Computed values

* Nb2MoWFe8 [P3m1]: PET-OMat-S (machine-learned potential) cell volume per atom 12.5 Å³ per atom
* Au2SrSnO4 [P-3m1, No. 164], +1.2% (10-10) biaxial strain: LDA E_strain 2.293 meV per atom, avg. in-plane stress (+ = tension) 1.833 GPa
* Bi2CrFeO6 [R3, No. 146]: r²SCAN magnetization M 0.00 μB/atom
* W2MoO9 [Cmmm, No. 65], +0.8% (100) biaxial strain: GGA-PBE (remark: doubtful: the gap is so narrow that the bands may be inverted) directionally averaged hole effective mass (harmonic mean) 1.933 m_0
* Li2MnMo3O8 [P63mc]: MACE-MPA-0 (machine-learned potential) (remark: doubtful: it relaxed to a cell whose proportions differ from the given one's by over 8%) bulk modulus K 97 GPa
* WFe [Cmmm, No. 65], uniaxial [001] strain of +2%: GGA-PBEsol unit-cell parameter a 3.099 Å, unit-cell edge length b 4.184 Å, c-axis lattice parameter 4.161 Å, density 14.76 g/cc, average nearest-neighbor distance ⟨dNN⟩ 2.594 Å, distance from iron to the closest atom in its first coordination shell 2.594 Å
* iridium monosilicide [P213, No. 198], uniaxial [001] strain of +0.5%: CHGNet 0.3.0 (machine-learned potential) cell volume per atom 13.6 Å³ per atom [measured: unstrained IrSi (Pnma): volume = 13.99 Å³/atom (diffraction)]
* MgCu2 [Fd-3m], -0.75% biaxial strain in the (111) plane: GGA-PBEsol unit-cell parameter a 6.920 Å, density 6.070 g/cc, average nearest-neighbor distance ⟨dNN⟩ 2.580 Å, distance from copper to the closest atom in its first coordination shell 2.436 Å, maximum first-shell bond length around copper 2.457 Å, ε⊥ (normal to the (111) plane) 0.567 % [measured: unstrained MgCu2 (cubic, Fd-3m): a = 7.044 Å; unstrained MgCu2 (Fd-3m): density = 5.7924 g/cm³ (single crystal, 200 K)]